DFT results

formula	symmetry	system	functional	result	measured
B2 CsI	-	-	GGA-PBE	G_VRH 7.99 GPa; modulus of elasticity (Hill average) 20.27 GPa; C11 27.67 GPa; C12 8.02 GPa; C44 6.96 GPa; Poisson's ratio (Voigt–Reuss–Hill average) 0.268	shear modulus 7.3 GPa (CsCl type), Young's modulus 18 GPa (cubic, polycrystal, 293 K), C11 24.5 GPa (CsCl type, single crystal, 298 K), C12 6.36 GPa (single crystal, 298 K), C44 6.2 GPa (cesium chloride, single crystal), Poisson's ratio 0.26 (CsCl type)
GaBP₂	P3m1	-	PET-OMat-S (machine-learned potential)	E_f -0.1 eV per atom	-
HfAu₂Al	Fm3̄m	-	GGA-PBEsol	bulk elastic modulus 160 GPa	-
AgCuSn	F-43m	on the lattice of AgCuAl	GGA-PBEsol	mean nearest-neighbour distance 2.525 Å; average nearest-neighbor distance at the 4-coordinate Sn site 2.525 Å	-
hexagonal diamond Sn	P6₃/mmc	-	GGA-PBEsol	ρ_calc 5.682 g/cm^3; mean nearest-neighbour distance 2.821 Å; cell length a 4.603 Å; c 7.561 Å; average nearest-neighbor distance at the 4-coordinate Sn site 2.824 Å	Sn (white tin (β, body-centred tetragonal), I41/amd): density 7.3 g/cm³
ZrC	Fm-3m	on the lattice of TaC	GGA-PBEsol	DOS near E_F (about ±0.2 eV) 0.136 states/eV per atom; ħω_p (directional average) 3.604 eV; orientation-averaged ρλ product 25.68 10⁻¹⁶ Ω m²	-
Ba₂N	R3̄m	biaxially strained by +2.4% in the (0001) plane, cell otherwise fixed	r2SCAN+D4	DOS near E_F (about ±0.2 eV) 0.467 states/eV per atom; mean Fermi velocity ⟨v_F⟩ 3.441 10⁵ m/s	-
RhCuAl2	Fm-3m	-	r²SCAN	minimum optical phonon frequency ω_min at the Γ point (imaginary modes negative) 139.6 cm⁻¹; EPC constant λ 0.506; mean free path of electrons at 300 K 9.894 nm	-
ZrTiC	R3m	-	GGA-PBEsol	basal-plane resistivity due to electron-phonon scattering at 300 K 19.06 μΩ-cm; phonon-limited electrical resistivity ρ_c at 300 K 36.63 μΩ-cm; EPC constant λ 0.272; mean free path of electrons at 300 K 7.011 nm	-
half-Heusler LiZnAs	F4̄3m	-	PET-OMAD-S (machine-learned potential)	G_VRH 41.46 GPa; modulus of elasticity (Hill average) 100.3 GPa; C11 103.3 GPa; C12 34.75 GPa; C44 47.07 GPa; highest Gamma-point phonon wavenumber of the calculated cell 364.7 cm⁻¹	-
W	Im-3m	+2% biaxial strain in the (111) plane	DFT-LDA	DOS near E_F (about ±0.2 eV) 0.472 states/eV per atom; mean Fermi velocity ⟨v_F⟩ 8.098 10⁵ m/s; ħω_p (directional average) 7.855 eV; unscreened plasma energy in the basal plane 7.801 eV; Drude ħω_p (c-axis component) 7.964 eV; orientation-averaged ρλ product 7.861 10⁻¹⁶ Ω m²	W (Im-3m): product of resistivity and mean free path 10.1 10⁻¹⁶ Ω m² (film, by Fuchs' model, Fuchs-Sondheimer fit of resistivity against thickness); unstrained W (Im-3m): plasma energy 6.2 eV (295 K, Drude fit), plasma energy 7 eV (infrared surface-wave interferometry)
anatase TiO₂	-	biaxially strained by +2% in the (001) plane, cell otherwise fixed	GGA-PBEsol	calculated minimum direct energy gap 2.297 eV	unstrained TiO2 (anatase, I41/amd): smallest direct gap 3.5 eV